First-principles data

According to PBEsol, Mn substituting for Zr (next to 4 Hf and 8 Zr) in MgHfZr6 (P4/mmm) (1 in 24) (remark: doubtful) has a total magnetic moment per cell of 3.221 Bohr magnetons.
According to r2SCAN, Sb incorporated on the Te sublattice (Sb_Te) (next to 5 Pb and 1 Sn) in Pb3Sn2HgTe6 (lead tin mercury telluride) (Pm, monoclinic) (1/12 substitution) (remark: doubtful: the cells may differ in a second way, such as a distortion that only some of them made, so their differences needn't come from the stated change) has a DOS within ~0.4 eV of E_F of 0.305 states/eV per atom.
According to PET-OMat-S (machine-learned potential), Cu substituting for Zn (4-fold site) in KZn4P3 (R-3m) (1 in 16) has a substitution energy E_sub of 0.25 eV.
At the PBEsol level, a neutral In vacancy in Rh2PtIn (I4/mmm) (32-atom cell) shows a DOS within ~0.4 eV of E_F of 1.132 states/eV per atom.
According to HSEsol, NiC4N2H8O4 (C2/m) has a conduction-band effective mass of 1.59 m_0.
At the r²SCAN+rVV10 level, neutral antisite Al on the Ru sublattice (Al_Ru) (next to 8 Al, 1 Co and 5 Ru) in Ru-Co-Cu-Al compound Ru2CoCu2Al5 (P4mm, tetragonal) (periodic cell with 40 atoms) shows a DOS within ~0.4 eV of E_F of 0.235 states/eV per atom, a DOS spin polarization near E_F of 10.31 %, a total magnetic moment per cell of 1.97 Bohr magnetons and a largest atomic spin magnetic moment of 0.852 Bohr magnetons.
At the HSE06 level, SrFeO6I (P312, trigonal) (remark: not the ground state; doubtful: two programs disagree under PBEsol) shows a computed largest gap near E_F of 3.120 eV.
According to rev-vdW-DF2, a sheet of MnS2 (P63mc) (1 layer) has a mean nearest-neighbor separation of 2.318 Å, a vertical height h between the lowest and highest atoms of 2.703 Å and an a-axis lattice constant of 3.262 Å.
At the LDA level, a neutral Al monovacancy (V_Al) in a sheet of AlGeTe3 (periodic cell with 40 atoms) (remark: doubtful: the moment doesn't fit the electron count, so bands are partly filled on this k-mesh) shows a computed largest gap near E_F of 0.966 eV and a computed HOMO-LUMO energy gap ΔE_HL of 0.000 eV.
At the PBEsol level, the (100) surface plane of ordered W0.5Mo0.5 (P4/nmm, tetragonal) (11.1 Å thick film) shows an E_surf of 3.35 J/m².
At the PET-OMAD-S (machine-learned potential) level, Sr2SiGeH12 (R-3m, rhombohedral) shows a VRH shear modulus G of 23.19 GPa, a Young's modulus (Voigt–Reuss–Hill average) of 59.01 GPa, a C11 of 80.03 GPa, a C12 of 27.30 GPa, a C13 of 9.42 GPa and a C33 of 141.8 GPa.
At the r2SCAN level, the (11-20) surface plane of Co-Pt-Ni compound CoPt2Ni (R-3m, rhombohedral) (6.7 Å thick film) shows a work function Φ of 4.74 eV.
At the WC level, Bi incorporated on the Ca sublattice (Bi_Ca) (site 3 of 3) in Ca5ZnO6 (calcium zinc oxide) (C2/m, monoclinic) (1/20 substitution) (remark: doubtful: it includes the strain energy of another functional's geometry) shows a substitution energy E_sub of 6.75 eV.
At the r²SCAN+rVV10 level, Nb incorporated on the Sn sublattice (Nb_Sn) in rock-salt SnSe (Fm-3m, cubic) (1/16 substitution) shows a total magnetic moment per cell of 3 Bohr magnetons and a largest atomic spin magnetic moment of 2.095 Bohr magnetons.
According to r²SCAN+rVV10, a neutral Se monovacancy (V_Se) (site 1 of 3) in ordered CdS0.5Se0.5 (Pmm2, orthorhombic) (32 atoms per supercell, pure elements as reference) has a defect formation energy of 2.86 eV.
According to MACE-MPA-0 (machine-learned potential), BaPb3Cu4Te8 (barium lead copper telluride) (I4mm, tetragonal) has a heat of formation of -0.36 eV atom⁻¹.
According to r2SCAN, Mn3P (Cmcm) (remark: not the ground state) has an average volume per atom of 13.0 Å3/atom. Experimentally, Mn3P (I-4) has a volume of 12.13 Å³/atom (diffraction).
At the MACE-MPA-0 (machine-learned potential) level, the Ta-Re-Mn compound Ta2ReMn (Pmma, orthorhombic) shows a Debye temperature from elastic wave velocities of 385.4 K.
At the PBEsol level, Nb incorporated on the Co sublattice (Nb_Co) in A15 V3Co (1/8 substitution) shows a DOS within ~0.4 eV of E_F of 1.036 states/eV per atom.
At the r2SCAN level, a neutral Na monovacancy (V_Na) (6-fold site) in Na2CaP2O7 (P-1, triclinic) (periodic cell with 48 atoms) shows a computed largest gap near E_F of 5.753 eV and a computed HOMO-LUMO energy gap ΔE_HL of 0.000 eV.
According to HISS+SOC, the (010) surface of AgF2 (Pbcn) (5.3 Å film) has a CBM depth below vacuum of 7.87 eV.
According to PET-MAD-S 1.6+D3(BJ) (machine-learned potential), a sheet of RhBr3 (C2/m) (1 layer) has a cleavage energy E_cl of 0.26 J/m².
According to PBEsol+DMFT, LaScTi2O6 (lanthanum scandium titanium oxide) (R3, rhombohedral) has a largest screened d-shell local moment in the paramagnetic phase of 0.937 Bohr magnetons and a highest instantaneous on-site magnetic moment of the d electrons of 1.338 Bohr magnetons.
At the HSE06 level, the (0001) surface plane of Cu-Sn compound Cu2Sn3 (R-3c, rhombohedral) (5.2 Å thick film) shows a computed electronic band gap of 0.00 eV.